Simulation summary

Q: What does B1WC give for gamma-SeO2 [Pmc21] (+5.4% shear strain between [001] and [100])?
A: The calculated VBM–CBM gap is 5.0 eV.

Task: estimate the DFT-HSE06 result for Au$_{2}$Cs$_{4}$AsP [Amm2, #38] (uniaxial [100] strain of -0.8%).
Answer: calculated VBM–CBM gap 1.4 eV

Q: What does DFT-PBEsol give for W$_{12}$MoNb$_{2}$Ta [Fmmm, #69] (pressure: 16 GPa)?
A: The calculated VBM–CBM gap is 0.0 eV.

Q: What does DFT-HSE06 give for InZn$_{4}$Cu$_{5}$ [P4/mmm, #123]?
A: The calculated VBM–CBM gap is 0.0 eV.

Q: What does SOGGA11-X give for Si5Ge6C [P3m1] (remark: doubtful)?
A: The calculated VBM–CBM gap is 0.9 eV.

Task: estimate the HSE03 result for TiZr$_{2}$Se$_{3}$Te$_{3}$ [P3m1, #156].
Answer: calculated VBM–CBM gap 0.0 eV

Task: estimate the GW (G0W0 from r²SCAN) result for Ag$_{3}$Na$_{3}$As$_{2}$ [R-3m, #166].
Answer: calculated VBM–CBM gap 0.6 eV

Task: estimate the DFT-HSE06 result for Ba3Ti2O7 [Imm2].
Answer: calculated VBM–CBM gap 3.6 eV

Q: What does DFT-HSE06 give for Li10SnP2S12 [P42mc]?
A: The calculated VBM–CBM gap is 3.1 eV.

Q: What does optB86b-vdW give for elpasolite ScNaCs$_{2}$Cl$_{6}$?
A: The calculated VBM–CBM gap is 3.9 eV.

Q: What does PBEsol+DMFT give for Ni$_{2}$P [P4$_{2}$/mnm, #136]?
A: The calculated VBM–CBM gap is 0.0 eV.
In the lab, Ni2P (P-62m) shows a band gap of 0 eV (metallic, no gap).

Q: What does DD-r²SCANH give for sulvanite VCu$_{3}$S$_{4}$ [P-43m, #215]?
A: The calculated VBM–CBM gap is 2.1 eV.
In the lab, it shows a band gap of 1.3 eV (infrared absorption edge).

Q: What does DFT-r2SCAN give for Ga$_{2}$V$_{3}$HfC$_{2}$ [P3m1, #156]?
A: The calculated VBM–CBM gap is 0.0 eV.

Task: estimate the CAM-B3LYP result for Sb$_{7}$O$_{5}$F$_{11}$ [C2, #5] (pressure: 7.5 GPa).
Answer: calculated VBM–CBM gap 7.9 eV

Task: estimate the DFT-PBEsol result for InNi$_{2}$La$_{2}$ [P4/mbm, #127] (+2.4% biaxial strain parallel to (100)).
Answer: calculated VBM–CBM gap 0.0 eV
Measurements on unstrained InNi2La2 (P4/mbm) find a band gap of 0 eV (a metal, no gap).

Q: What does DFT-HSE06 give for Al$_{3}$Ga$_{5}$N$_{7}$As [P3m1, #156]?
A: The calculated VBM–CBM gap is 0.0 eV.

Q: What does HSE06+D3(BJ) give for SnNbZrS$_{6}$ [Cm, #8]?
A: The calculated VBM–CBM gap is 0.0 eV.

Task: estimate the DFT (LDA) result for Mg3CdBeSeTe4 [Cm].
Answer: calculated VBM–CBM gap 1.4 eV

Q: What does DFT-PBEsol give for C15 Ni$_{2}$Lu (same cell size and shape as PuNi$_{2}$)?
A: The calculated VBM–CBM gap is 0.0 eV.

Q: What does evGW0@r²SCAN give for SnZn$_{2}$Ag$_{4}$SiO$_{8}$ [P1, #1] (-2.4% biaxial strain in (100), no Poisson relaxation)?
A: The calculated VBM–CBM gap is 1.6 eV.

Task: estimate the DFT (LDA) result for hexagonal diamond Si [P63/mmc] (+0.75% shear strain between [0001] and [1-100]).
Answer: calculated VBM–CBM gap 0.3 eV
In the lab, unstrained Si (4-layer polytype, P63/mmc) shows a band gap of 1.2 eV (optical transmission).

Task: estimate the vdW-DF3-opt2 result for ordered SnS$_{0.75}$Se$_{0.25}$ [Amm2, #38].
Answer: calculated VBM–CBM gap 0.3 eV
Measurements on SnS0.75Se0.25 (alloy, orthorhombic, Pnma) find a smallest direct gap of 1.2 eV (film, UV-Vis transmission).

Task: estimate the evGW0@r²SCAN result for scheelite-type MoCaO$_{4}$ (under +6.75% shear between [110] and [001]).
Answer: calculated VBM–CBM gap 6.1 eV
As measured, unstrained MoCaO4 (I41/a) has a band gap of 3.87 eV (powder, optical band gap).

Q: What does evGW0@r²SCAN give for SbPS$_{2}$Se$_{2}$ [P1, #1]?
A: The calculated VBM–CBM gap is 1.9 eV.